Computed values

1. tetragonal CaO2 (calcium peroxide) in I4/mmm, #139: GGA-PBEsol calculated band gap 2.84 eV
2. hexagonal ReVSe4 in P-6m2, #187, P = 1.5 GPa: rev-vdW-DF2 volume 19.1 Å³/atom
3. monoclinic ordered Ge0.375Si0.625 in Cm, #8, (100) in-plane biaxial strain of +3%: r²SCAN lattice constant a 13.95 Å, lattice constant b 4.020 Å, lattice constant c 6.582 Å, density 3.248 g/cm³, mean distance to the nearest neighbour 2.394 Å, shortest distance from Si to its first shell of neighbours 2.372 Å
4. monoclinic MnZnSrF7 in C2, #5: PBE+U largest spin moment on one atom 3.830 μB
5. monoclinic ordered Ba0.5Sr0.5Ga2Te4 in C2, #5, +1.5% [001] uniaxial strain, lateral dimensions fixed: HSE06@PBE calculated smallest direct gap 1.274 eV
6. SnGe3 in P63mc: GGA-PBEsol volume 25.7 Å³/atom
7. Ru (ruthenium): r²SCAN density of states within about 0.2 eV of the Fermi level 0.800 states/eV per atom, mean Fermi velocity 6.645 10⁵ m/s
8. β-platinum dioxide in Pnnm, #58, (001) in-plane biaxial strain of -2.4%: HSE06@PBE calculated smallest direct gap 1.948 eV
9. SiO2 in C2: DFT-LDA volume 16.5 Å³/atom; vs lab value: SiO2 (P3221): volume 12.55 Å³/atom (diffraction)
10. orthorhombic Zn2MgS2Se in Imm2, #44: HSE06@PBE calculated smallest direct gap 3.184 eV
11. tetragonal AlScY2O6 in P4/mmm, #123: B3LYP calculated band gap 4.31 eV
12. monoclinic Nb2TaK3O9 in Cm, #8: r²SCAN volume 13.1 Å³/atom
13. orthorhombic In2Ag2Au in Aea2, #41, P = 8 GPa: GGA-PBEsol (remark: doubtful) density of states within about 0.2 eV of the Fermi level 0.363 states/eV per atom
14. monoclinic NiPt2CoSi4 in Pm, #6, (010) in-plane biaxial strain of -3%: TPSS (remark: doubtful: the average over energy may be far from the value at the Fermi level itself, and can even change the other way) density of states within about 0.2 eV of the Fermi level 0.284 states/eV per atom
15. hexagonal Al3Ni2Ho in P6/mmm, #191: GGA-PBE volume 15.8 Å³/atom
16. hexagonal Co2Si (dicobalt silicide) in P6_3/mmc, #194: GFN1-xTB (tight binding) volume 10.9 Å³/atom; vs lab value: Co2Si (Pnma): volume 10.89 Å³/atom (diffraction)
17. Ge2Ga2O5 in P-3m1, at 1.5 GPa: DFT-LDA hole mass (harmonic mean over directions) 0.977 m_e
18. tetragonal ordered ZrGe0.5Si0.5O4 in I-4, #82, uniaxially strained by +1.6% along [100]: GGA-PBE lattice constant c 10.62 Å, density 5.429 g/cm³, mean distance to the nearest neighbour 1.805 Å, shortest distance from Si to its first shell of neighbours 1.675 Å, longest distance from Si to its first shell of neighbours 1.679 Å, mean transverse strain -0.517 %
19. ordered WS1.5Se0.5, atomically thin sheet, ΔL/L_0 = +1% along the in-plane direction orthogonal to a shortest lattice vector, other dimensions clamped: GGA-PBE calculated smallest direct gap 1.799 eV
20. cubic HfAs in Fm-3m, #225: RPBE density of states within about 0.2 eV of the Fermi level 0.484 states/eV per atom, mean Fermi velocity 8.012 10⁵ m/s, shear modulus (Hill average) 55.37 GPa, Young's modulus (Hill average) 144.1 GPa, elastic constant C11 291.1 GPa, elastic constant C12 35.29 GPa
21. Mg2SSe in P3m1: PET-MAD-S 1.6 (machine-learned potential) volume 24.5 Å³/atom
22. CdHgBe3Se5 in Imm2, +2.4% uniaxial strain along [100]: GGA-PBE mean electron mass 0.13 m_e
23. CdCl2-type NiCl2 in R-3m, -1.5% biaxial strain in the (0001) plane: B3LYP calculated band gap 3.82 eV; vs lab value: unstrained NiCl2 (R-3m): band gap 4.7 eV (single crystal, 100 K, photoconductivity)
24. cubic ordered Ca0.5Sr0.5SnO3 in Fm-3m, #225: PW91 mean electron mass 0.19 m_e
25. In4Sb3P in P-43m: GGA-PBEsol bulk modulus 47 GPa
26. rhombohedral ScIn3O6 in R3, #146, (0001) in-plane biaxial strain of -2.25%: HSE calculated smallest direct gap 3.952 eV
27. monoclinic Y5LaO9 in Cm, #8, (001) in-plane biaxial strain of +0.8%: GGA-PBE calculated smallest direct gap 3.997 eV
28. trigonal ordered Mg0.2Zn0.8O in P3m1, #156, uniaxially strained by +3% along [1-100]: GGA-PBEsol mean transverse strain -1.106 %
29. tetragonal AgNaB2S4 in I422, #97: GGA-PBEsol density 3.729 g/cm³, mean distance to the nearest neighbour 2.116 Å, lattice constant a 6.873 Å, lattice constant c 5.293 Å, mean distance from the S site to its 2 nearest neighbours 1.940 Å
30. Nb4S3Se3Te2 in P3m1: rev-vdW-DF2 volume 22.1 Å³/atom
31. spinel CdCr2S4 in Fd-3m, no spin: vdW-DF-cx calculated band gap 0.00 eV; vs lab value: CdCr2S4 (spinel, Fd-3m): optical gap 1.6 eV (300 K, approximate)
32. rhombohedral Nb2CSi in R-3m, #166: PET-MAD-S 1.6 (machine-learned potential) shear modulus (Hill average) 83.04 GPa, Young's modulus (Hill average) 218.4 GPa, elastic constant C11 287.0 GPa, elastic constant C12 125.4 GPa, elastic constant C13 163.3 GPa, elastic constant C33 303.1 GPa